Computed values

compound & space group & measured & functional & remark & theoretical band gap [eV] \\
\hline
SrHgIn$_{3}$ & #107 & - & DFT-r2SCAN & - & 0.00 \\
rhombohedral chromic sulfide & - & band gap 0.98 eV (powder, UV-Vis absorption) & DFT-HSE06 & - & 1.32 \\
scandium orthovanadate & #151 & ScVO4 (I41/amd): optical gap 3.49 eV (77 K, lowest band of the luminescence excitation spectrum) & DFT-r2SCAN & - & 3.13 \\
Cs$_{2}$CuInCl$_{6}$ & #123 & - & DFT-HSE06 & - & 0.58 \\
Co$_{2}$Al$_{3}$V$_{5}$O$_{20}$ & #63 & - & r2SCANh & - & 3.41 \\
Be3P4O13 & P1 & - & DD-r2SCANH & - & 10.79 \\
NbRhPb & #216 & - & DFT-HSE06 & - & 1.44 \\
beta-CsBiS$_{2}$ & #14 & band gap 1.43 eV (β, CsSbS2 type) & r2SCAN+rVV10 & - & 1.67 \\
PtGeSe & #29 & - & DFT-HSE06 & - & 0.86 \\
CuAlPN3 & C2221 & - & r2SCANh & - & 2.79 \\
KNdGeS$_{4}$ & #4 & - & HSEsol & 4f levels left out & 3.30 \\
cubic TiSnO3 & Pm-3m & TiSnO3 (R-3): band gap 1.82 eV (powder, diffuse reflectance) & GW (G0W0@r2SCAN) & - & 2.29 \\